TaNbWS6 [Cm] | r2SCAN+D3(BJ) | volume 19.3 Å^3/atom
cubic barium zirconium oxide [Pm-3m, no. 221], initialized in the P4/mbm phase | GGA-PBEsol | volume 14.6 Å^3/atom; vs expt.: volume = 14.73 Å³/atom (diffraction)
rhombohedral divanadium trioxide | mBEEF | volume 10.1 Å^3/atom; vs expt.: volume = 9.88 Å³/atom (diffraction)
rhombohedral CuKRb2Cs2Sb2 [R-3m, no. 166] | r²SCAN | volume 41.2 Å^3/atom
orthorhombic MoTiHf2N2 [Amm2, no. 38] | r2SCAN+rVV10 | volume 13.6 Å^3/atom
triclinic C4H12F4O2Se2Sn2 [P-1, no. 2] | HSE06+D3 | volume 12.3 Å^3/atom
Pd7Al3 [C2/m] | GGA-PBEsol | volume 14.2 Å^3/atom
δ-GaSe [P63mc] | DFT-LDA | volume 23.8 Å^3/atom; vs expt.: volume = 24.41 Å³/atom (diffraction)
tetragonal AlMnCr [I4mm, no. 107] | r²SCAN | volume 11.7 Å^3/atom
tetragonal rubidium monouranate (Rb2UO4) [I4/mmm, no. 139] | r²SCAN | volume 19.0 Å^3/atom
hexagonal GaMgLa [P6_3/mmc, no. 194] | GGA-PBEsol | volume 24.8 Å^3/atom; vs expt.: GaMgLa (P-62m): volume = 25.56 Å³/atom (diffraction)
trigonal CrV2S4Se2 [P3m1, no. 156] | rev-vdW-DF2 | volume 18.1 Å^3/atom
Tl2TaSBr5 [I4mm] | HSE | volume 32.2 Å^3/atom
monoclinic CI3F3Si [C2/m, no. 12] | SevenNet-l3i5+D3(BJ) (machine-learned potential) | volume 27.9 Å^3/atom
triclinic C18H14O2Se2 [P-1, no. 2], (010) in-plane biaxial strain of +0.75% | rVV10 | volume 10.8 Å^3/atom
epsilon-dititanium nitride, (100) in-plane biaxial strain of +1.2% | rVV10 | volume 12.7 Å^3/atom; vs expt.: unstrained Ti2N (P42/mnm): volume = 12.37 Å³/atom (diffraction)
In5AlP4Sb2 [P3m1] | optB88-vdW | volume 28.4 Å^3/atom
tetragonal NiPdGe [P4/nmm, no. 129] | GGA-PBEsol | volume 13.3 Å^3/atom
monoclinic Hg2Zn3MgTe6 [C2, no. 5], (001) in-plane biaxial strain of +0.8% | GGA-PBEsol | volume 31.1 Å^3/atom
tetragonal NiK3O2 [P4_2/mnm, no. 136] | GGA-PBEsol | volume 20.6 Å^3/atom; vs expt.: NiK3O2 (P41212): volume = 21.34 Å³/atom (diffraction)
tetragonal Cu3Lu2Y [P4/mmm, no. 123] | GGA-PBEsol | volume 19.1 Å^3/atom
orthorhombic Zn3Cu4 [Immm, no. 71], P = 5 GPa | r2SCAN+rVV10 | volume 11.8 Å^3/atom
orthorhombic Freon 13 (CClF3) [Cmc2_1, no. 36] | SevenNet-l3i5+D3(BJ) (machine-learned potential) | volume 16.8 Å^3/atom
Cd3Zn3S2Se4 [Pm], +0.8% biaxial strain in the (001) plane | PET-MAD-S 1.6 (machine-learned potential) | volume 24.8 Å^3/atom